Simulation summary

Within LDA, MgPbS2 (No. 123) (remark: doubtful: it includes the strain energy of another functional's geometry) is found to have an energy of mixing from PbS and MgS in the Fm-3m structure of 167.5 meV/atom.
Within RPBE, zinc(II) selenide (+1% isotropic strain within the (111) plane) is found to have a calculated band gap of 1.1 eV. Measurements on unstrained ZnSe (zincblende, F-43m) find a band gap of 2.71 eV (300 K).
Within TPSS, B3 aluminium phosphide (+3% isotropic strain within the (001) plane) is found to have a hole mass (harmonic mean over directions) of 0.349 m_e, an energy relative to the unstrained cell of 14.03 meV/atom and a mean in-plane stress, positive in tension of 3.547 GPa.
VFeP (No. 216) was studied in PET-OMat-S (machine-learned potential) (remark: doubtful), where its mean lattice thermal conductivity at 300 K equals 56.22 W/(m K) and its mean lattice thermal conductivity at 300 K with a single isotope of each element equals 57.28 W/(m K).
Within HSE06@PBE, SrMg2Sb2 (P-3m1) (+1% biaxial strain in the (0001) plane) is found to have a calculated smallest direct gap of 1.943 eV.
Within HSEsol, beryllium telluride (No. 216) (+2.4% isotropic strain within the (110) plane) is found to have a calculated band gap of 2.4 eV. Experimentally, unstrained BeTe (zincblende, F-43m) has a band gap of 2.7 eV.
Within PBEsol, chalcopyrite silver indium diselenide (No. 122) is found to have a bulk modulus of 54 GPa. Measurements on it find a bulk modulus of 42 GPa (chalcopyrite).
Within PBE, cadmium telluride (remark: doubtful) is found to have a mean electronic relative permittivity of 9.680 and a long-wavelength refractive index (mean over directions) of 3.111. In experiments on it, the electronic permittivity is 7.21 and the refractive index is 2.67 (below the gap).
Ru2CuNi (P3m1) (on the lattice of Ru2IrNi) was studied in PBEsol, where its mean distance to the nearest neighbour equals 2.556 Å and its mean distance from the Cu site to its 12 nearest neighbours equals 2.647 Å.
2H-silicon carbide (2 GPa) was studied in GW (G0W0@PBE), where its calculated smallest direct gap equals 5.017 eV. Experimentally, SiC (3C, F-43m) at ambient pressure has a smallest direct gap of 6.0 eV (298 K).
Within PET-OMat-S (machine-learned potential), InSc2N3 (No. 156) is found to have a volume of 15 Å³ per atom.
diyttrium carbide (No. 166) (-3% isotropic strain within the (0001) plane) was studied in PBEsol, where its volume equals 21 Å³ per atom. As measured, unstrained Y2C (R-3m) has a volume of 22.71 Å³/atom (diffraction).